Task: estimate the DD-r²SCANH with spin-orbit coupling result for cubic stannic sulfide (SnS$_{2}$) (Fd$\bar{3}$m, cubic).
Answer: offset of the lowest direct gap above the band gap computed with DD-r²SCANH 0.10 eV

Task: estimate the r²SCAN result for thenardite-type cadmium orthosilicate.
Answer: shear modulus of elasticity 45 GPa and Young's modulus 122 GPa

Task: estimate the r²SCAN result for cubic Sc$_{12}$Co$_{6}$In (Im$\bar{3}$, cubic).
Answer: shear modulus of elasticity 42 GPa and Young's modulus 105 GPa

Q: What does LDA give for tetragonal ordered Hg$_{0.8}$Cd$_{0.2}$Se (I$\bar{4}$m2, tetragonal)?
A: The theoretical density is 7.85 g/cm³ and the density of states at the Fermi level is 0.01 per eV per atom.

Task: estimate the r²SCAN+rVV10 result for orthorhombic CsNa$_{2}$F$_{3}$ (Immm, orthorhombic).
Answer: formation energy per atom -2.93 eV per atom

Task: estimate the HSE06 result for trigonal ordered Mg$_{0.2}$Zn$_{0.8}$O (P3m1, trigonal).
Answer: calculated band gap 2.74 eV
Experiment gives Mg0.2Zn0.8O (wurtzite, P63mc) a band gap of 3.58 eV (film, 300 K, UV-Vis transmittance and reflectance).

Task: estimate the r²SCAN result for a (21$\bar{3}$1)-oriented surface of hexagonal La$_{7}$Pd$_{3}$ (P6$_{3}$mc, hexagonal).
Answer: surface energy σ 0.90 J/m2

Task: estimate the r²SCAN+rVV10 result for a neutral Cu vacancy defect in stannite-type Cu$_{2}$CdSiTe$_{4}$.
Answer: vacancy-induced change in total magnetic moment 0.00 Bohr magnetons

Task: estimate the a Pourbaix diagram (r²SCAN, with tabulated energies of ions and oxides) result for rhombohedral Mg$_{8}$Sc$_{15}$AlO$_{32}$ (R$\bar{3}$m, rhombohedral) (pH: 7).
Answer: thermodynamic driving force for aqueous decomposition at pH 7 and a potential of 1.23 V 0.16 eV per atom, dissolved plus gaseous atom fraction on an O- and H-free basis (pH = 7, E = 1.23 V) 33 % and volume ratio of oxygen-containing solid products to the parent phase at pH 7 and 1.23 V 0.7

Task: estimate the r²SCAN result for MgTi3 (Pm-3m).
Answer: theoretical density 3.82 g/cm³, decomposition energy (negative if stable) 168 meV/atom, atomization energy per atom 3.77 eV per atom and density of states at the Fermi level 0.82 per eV per atom

Q: What does r²SCAN give for hexagonal pentacopper silicide (Cu$_{5}$Si) (P$\bar{6}$2m, hexagonal)?
A: The elongation of the equilibrium morphology is 1.11, the Wulff shape flatness is 1, the Wulff area ratio A$_{hkl}$/A$_{total}$ for the dominant form is 43 %, the mean surface energy of the equilibrium morphology is 1.42 J/m2, the E$_{form}$ (5 nm NP) is 0.079 eV per atom and the sphericity (Wulff construction) is 0.93.

Task: estimate the the study of a defect (r²SCAN+rVV10, against HSE06's band edges) result for a C interstitial defect in orthorhombic CdSnAsP (I2$_{1}$2$_{1}$2$_{1}$, orthorhombic).
Answer: ΔE$_{f}$ of the defect at midgap under optimal growth conditions for its formation 3.68 eV and formation energy of the interstitial with the Fermi level at midgap, referenced to the pure element 3.68 eV

Task: estimate the r²SCAN with independent particles and B3LYP's gap result for monoclinic Zn$_{16}$Ga$_{8}$PO$_{16}$N$_{7}$ (Pm, monoclinic) (gap: own, wavelength: 589, thickness: 500).
Answer: polarization anisotropy of the absorption onset 0.05 eV, α at λ = 589 nm 0.00 per μm, theoretical maximum solar cell efficiency for a film 500 nm thick 12.3 % and electronic contribution to the relative permittivity at the independent-particle level 4.40

Task: estimate the r²SCAN result for a (010)-oriented surface of monoclinic Cu$_{2}$ZnIn$_{2}$S$_{5}$ (Cm, monoclinic).
Answer: r2SCAN molecular adsorption energy of H$_{2}$ -0.07 eV

Task: estimate the r²SCAN result for Al42C18ON18 (P31m) (no spin).
Answer: formation energy per atom -0.77 eV per atom

Q: What does PBEsol give for monoclinic Ta$_{4}$Nb$_{2}$C$_{5}$ (C2/m, monoclinic)?
A: The formation energy per atom is -0.70 eV per atom.

Task: estimate the HSE06 with spin-orbit coupling where it matters, at 300 K result for hexagonal SmZn$_{3}$P$_{3}$ (P6$_{3}$/mmc, hexagonal) (remark: without spin-orbit coupling).
Answer: valence-band DOS effective mass m$_{d}$* from HSE06 0.69 m0

Task: estimate the r²SCAN result for rhombohedral Zr$_{3}$ON (R$\bar{3}$, rhombohedral).
Answer: elongation of the equilibrium morphology 1, Wulff shape flatness 1.001, mean surface energy of the equilibrium morphology 1.84 J/m2, E$_{form}$ (5 nm NP) -1.743 eV per atom and sphericity (Wulff construction) 0.95

Task: estimate the r²SCAN result for TlLa7Nb24O72 (Cm).
Answer: total magnetic moment per atom 0.00 μB per atom

Q: What does the study of doping limits (r²SCAN, against HSE06's band edges) give for CuHg2AlS4 (I-4)?
A: The n-type pinning energy below the CBM is 0.11 eV and the p-type Fermi level limit above E$_{v}$ is 0.33 eV.

Q: What does r²SCAN give for cubic YIrSi (P2$_{1}$3, cubic)?
A: The theoretical density is 8.55 g/cm³, the decomposition energy (negative if stable) is 63 meV/atom, the atomization energy per atom is 6.38 eV per atom and the density of states at the Fermi level is 0.24 per eV per atom.

Task: estimate the HSE06 result for orthorhombic MnTaNbO$_{6}$ (P2$_{1}$2$_{1}$2, orthorhombic).
Answer: calculated band gap 3.82 eV

Q: What does r²SCAN+rVV10 give for rhombohedral ScIn$_{3}$S$_{6}$ (R$\bar{3}$, rhombohedral)?
A: The formation energy per atom is -1.11 eV per atom.

Q: What does r²SCAN+rVV10 give for FeB-type hafnium monosilicide?
A: The mean atomic volume is 16.8 Å^3/atom.
When HfSi (Pnma) is measured, the volume is 16.97 Å³/atom (diffraction).